First-principles data

Formula, Space group, Case, experiment, Theory, Remark, Volume [Å³/atom]
Co1 Pt7, I4/mmm, -, -, DFT (LDA), not the ground state, 14.3
Ag1 Cd5, I4/mcm, -, -, HSE12s, -, 22.7
Au2 Bi1 In1, P4/mmm, -0.75% uniaxial deformation along [100], -, hybrid DFT (HSE06), "doubtful: the k-mesh, or the interpolation on it, may be too coarse", 24.7
Hg2 S5 Se2 Zn5, R3m, -, -, Stillinger-Weber (force field), -, 22.1
Pb3Ge5Se2Te6, Cm, -1% uniaxial strain along [100], -, DFT (PBEsol), -, 27.4
ZrGa2-type TiAl2, -, under an applied pressure of 6 GPa, TiAl2 (Cmmm) at ambient pressure: volume 16.09 Å³/atom (diffraction), DFT (PBEsol), -, 14.8
Al1 Ga1 Ni6 Si4, P6/mmm, -, -, rVV10, -, 13.5
Bi4 Mg1 O8, P-1, -, -, DFT (PBEsol), -, 15.1
Ga1 Ge1 Mn6, P4/mmm, -, -, DFT (PBEsol), -, 12.0
2H-NbS2, -, "(0001) biaxial strain, ε = +2.25%", -, rev-vdW-DF2, -, 19.5
Ag1 F3 Na2, P-3m1, -, -, PBEsol0, -, 12.8
Al2 Ba1 Mn2, I4/mmm, -, -, DFT (PBEsol), -, 21.5
Ag5 Pd1, Cmmm, -, -, PET-OMat-S (machine-learned potential), -, 17.3
Hg5 S2 Se3 Sn1 Te1, Cm, -, -, DFT (PBEsol), -, 23.3
C17H15NO4, P1, under an applied pressure of 6 GPa, "C17H15NO4 (P1) at ambient pressure: volume 10.02 Å³/atom (293 K, diffraction)", HSE06+D3, -, 7.6
B1 Mg3 N3, P4/mmm, "(001) biaxial strain, ε = -1%", unstrained B1 Mg3 N3 (P63/mmc): volume 12.46 Å³/atom (diffraction), DFT (LDA), -, 10.1
Cr1 N3 V1 Zr1, P3m1, "(0001) biaxial strain, ε = +1.5%", -, PET-OMat-S (machine-learned potential), -, 10.0
Be1 Mg5 Ni1 O8, Immm, -, -, hybrid DFT (HSE06), -, 9.1
As2 In6 P1 Sb3, P1, -, -, PET-MAD-S 1.6 (machine-learned potential), -, 31.1
B2 La1 Ru3, P6/mmm, -, volume 13.63 Å³/atom (diffraction), PET-OMat-S (machine-learned potential), -, 13.7
Ca1 Hf1 N2, Imma, C2/m atomic arrangement, -, DFT (PBEsol), -, 12.6
Al2 Ba2 O1 P2, I4/mmm, -, -, DFT (PBEsol), -, 23.6
Cr1 Ni1 P1 Pt4, P4/mmm, -, -, DFT (PBEsol), -, 14.1
K2 O5 Sn2, C2/m, -, -, DFT (r2SCAN), -, 17.9